Simulation summary

rhombohedral sodium cadmium bromide NaCdBr₃ (No. 148) by HSE06 => calculated band gap 4.09 eV
tetragonal Cl₂Se₈Zn₉ (No. 137) by HSE06 => calculated least direct gap 2.66 eV
TaPt9Ga2 (P-3m1) by r2SCAN => energy of formation -0.59 eV per atom
monoclinic magnesium tungsten oxide MgWO₄ (No. 12) by r2SCAN => density 5.60 g/cm³, energy above competing phases 45 meV/atom, cohesive energy 6.12 eV/atom [lab value: MgWO4 (P2/c): density 6.89 g/cm³]
tetragonal W-Re-Ga compound W₂ReGa (No. 129) by r2SCAN => density 17.12 g/cm³, energy above competing phases -5 meV/atom, cohesive energy 6.61 eV/atom, states at Fermi level 0.25 per eV per atom
trigonal Ge₂Te₅Zn₂(0001) (No. 164) by r²SCAN+rVV10 => surface energy 0.16 J/m²
hexagonal CMgNRe (No. 186) by r²SCAN+rVV10 => bulk modulus 265 GPa
Sr2CoRuO6 (C2/m) by r2SCAN => largest atomic moment 2.83 μB, magnetisation 0.00 T, lead of parallel spins over the best other order -80 meV per magnetic atom
rhombohedral HfN₄Si₂ (No. 166) by r2SCAN => calculated least direct gap 2.64 eV
cubic B₆FeIr₈Ni₁₂Re₂(111) (No. 225) by PET-MAD, on structures that it relaxed and DFT didn't (remark: on the Ir side of (111), with the saddle 0.03 eV below the gas) => barrier to splitting gaseous H2O by a learned potential, which relaxed the structures 0.00 eV
orthorhombic Nb-Rh compound NbRh (No. 51) by r2SCAN => mean energy of a set of vacancies 2.03 eV
tetragonal Ge₄HfNb₃Sb₃Te (No. 99) by r2SCAN => mean surface energy of the equilibrium shape 0.63 J/m², share of the equilibrium shape on its main form of face 65 %, flatness of the equilibrium shape 3.91, elongation of the equilibrium shape 1, sphericity of the equilibrium shape 0.69, formation energy of a 5 nm particle -0.295 eV per atom
rhombohedral silver molybdenum oxide Ag₆Mo₂O₉ (No. 166) by r2SCAN => net moment 0.00 μB per atom
CsTi3O6 (Cmcm) by r2SCAN => calculated least direct gap 0.19 eV
rhombohedral As₂O₈Zn₃ (No. 146) by r2SCAN => volume 14.0 Å³ per atom [lab value: As2O8Zn3 (P21/c): volume 13.25 Å³/atom (diffraction)]
LiNbO3-type O₃SnZn by HSE06 => energy of the cheapest swap of two unlike atoms 0.45 eV
orthorhombic cesium silver hafnium telluride CsAgHfTe₃ (No. 63) by r²SCANh => calculated band gap 0.55 eV
NaPtAsSeS (P21) by rev-vdW-DF2 => density 5.77 g/cm³, energy above competing phases 59 meV/atom
tetragonal Ba₁₂O₂₀Ti(001) (No. 139) by r2SCAN (remark: from the mean of two faces 0.9 eV apart) => semilocal ionisation energy 3.41 eV, semilocal electron affinity 1.56 eV
Lu6Os6Ga16Si (R3m) by r2SCAN => shear modulus 71 GPa, Young's modulus 176 GPa
Na2Ba3O4 (R-3m) by r²SCAN+rVV10 => density 5.19 g/cm³, energy above competing phases 4 meV/atom, cohesive energy 4.60 eV/atom
monoclinic nickel gallium chromium sulfide Ni₇Ga₁₆CrS₃₂(001) (No. 12) by r²SCAN+rVV10 => ionization potential 3.71 eV
ThSb3N (P21/m) by r²SCAN+rVV10 => mean surface energy of the equilibrium shape 0.62 J/m², share of the equilibrium shape on its main form of face 25 %, flatness of the equilibrium shape 1.56, elongation of the equilibrium shape 1.03, sphericity of the equilibrium shape 0.88, formation energy of a 5 nm particle -0.720 eV per atom
Be8Se3S5 (P-4) by HSE06 => calculated least direct gap 3.69 eV, calculated band gap with spin-orbit coupling 3.61 eV, density 3.19 g/cm³, energy above competing phases 12 meV/atom
Zn6(IO6)2(O2) (P-1) by r2SCAN => energy of formation -0.90 eV per atom
triclinic B₂LaO₆Y (No. 2), site: Y by an estimate of Ce³⁺'s light (PBEsol ΔSCF and a learned potential's force constants) => estimated Stokes shift of Ce³⁺ 0.11 eV, estimated width of each of Ce³⁺'s two emission bands at 300 K 141 meV
KBeP (P63/mmc) by HSE06 => calculated least direct gap 2.02 eV
tetragonal AgCu₂PSe₄ (No. 121) by r2SCAN => density 5.55 g/cm³, energy above competing phases 0 meV/atom, cohesive energy 3.21 eV/atom
Er6PtI10 (P-1) by the study of doping limits (r²SCAN+rVV10, against HSE06's band edges) => p-type doping limit above the valence-band top -0.54 eV
Co3Be2Si (P-3m1) by r2SCAN => volume 9.1 Å³ per atom
BaPa2O6 (C2/m) by DD-r²SCANH with spin-orbit coupling => calculated band gap 5.02 eV
triclinic CeCu₃Gd₁₁O₂₄Sr(100) (No. 1) by r2SCAN (remark: may be polar) => surface energy 1.11 J/m²